Simulation summary

According to r2SCAN+rVV10, trigonal YLiTe$_2$ (No. 156) has a volume of 31.2 Å³/atom.
According to r2SCAN+rVV10, tetragonal Sr$_3$Br$_5$Cl (No. 129) has a calculated band gap of 4.74 eV.
According to our DFT code (PBEsol), HfO2: monoclinic HfO2 with 1 Ag, 1 F and 1 H added, in charge state +2, structure 2c1aac has an energy from the start of 1.48 eV.
At the r2SCAN+rVV10 level, α-tin(II) oxide (No. 129) shows a volume of 17.2 Å³/atom. Measurements on it find a volume of 17.48 Å³/atom (diffraction).
According to PBEsol with the dimer method, ballistically displaced Hg in GaSb subjected to −1.1% strain has a barrier against return of 0.0275 eV.
According to r2SCAN+rVV10, monoclinic Cd$_2$PO$_5$H (No. 11) has a magnetic moment of 0.00 μB/atom.
According to r2SCAN+rVV10, orthorhombic ScLaS$_3$ (No. 62) has a calculated least direct gap of 2.04 eV.
At the r²SCAN level, monoclinic lithium tellurate (Li$_2$TeO$_4$) (No. 3) shows a formation energy of -1.66 eV/atom.
According to r²SCAN, CaAuPb (P-6m2) has a formation energy of -0.67 eV/atom.
At the r²SCAN level, tetragonal TiBa$_3$O$_5$ (No. 140) shows a formation energy of -3.18 eV/atom.
According to PBE, delta-SnAu (No. 194) has a volume of 23.9 Å³/atom. As measured, SnAu (P63/mmc) has a volume of 22.35 Å³/atom (diffraction).
According to r²SCAN, the (0001) surface of NaLuO2 (R-3m) has a surface energy of 1.01 J/m2.
According to r2SCAN+rVV10, monoclinic CuYCaCl$_6$ (No. 5) has a formation energy of -2.21 eV/atom.
At the VASP (PBE+U) level, Al$_1$Ga$_{17}$In$_{18}$N$_{36}$:Sr (4 nm thick) shows a level above the valence edge of 0.7988 eV, a log10 of the SRH lifetime of -8.67 s and an internal quantum efficiency at 1000 A/cm² of 20.5 %.
According to r²SCAN, orthorhombic AuAgBa$_2$ (No. 38) has a magnetic moment of 0.00 μB/atom.
According to r²SCAN, hexagonal BeGdB (No. 187) has a magnetic moment of 2.45 μB/atom.
According to LDA, orthorhombic Pd$_2$YSr (No. 59) has a calculated band gap of 0.00 eV.
At the r²SCAN level, K5InO4 (Pmmn) shows a magnetic moment of 0.00 μB/atom.
At the PBE level, BaAu (Cmcm) shows a volume of 34.4 Å³/atom. Measurements on BaAu (Pnma) find a volume of 32.83 Å³/atom (diffraction).
At the PET-MAD, on a structure that it relaxed and DFT didn't level, monoclinic ReW$_3$GeAs$_5$ (100) (No. 8) shows an adsorption energy of H by a learned potential, which relaxed the structure of -0.24 eV, an adsorption energy of S by a learned potential, which relaxed the structure of -1.24 eV and an adsorption energy of H less that of S by a learned potential, which relaxed the structure of 0.99 eV.
At the r²SCAN level, Ni2In3 (P-3m1) shows a density of 8.72 g/cm³, an energy above competing phases of -21 meV/atom, a cohesive energy of 3.52 eV/atom and a states at Fermi level of 0.31 per eV per atom.
According to r2SCAN+rVV10, TlBiO2(NO3)2 (P-1) has a magnetic moment of 0.00 μB/atom.
At the r2SCAN+rVV10 level, tetragonal SnLa$_2$Sb$_3$ (No. 115) shows a formation energy of -0.90 eV/atom.
At the r²SCAN level, Ru: the Ru(0001) surface with 1 C and 1 O added, structure 5900eb shows an energy from the start of -1.33 eV.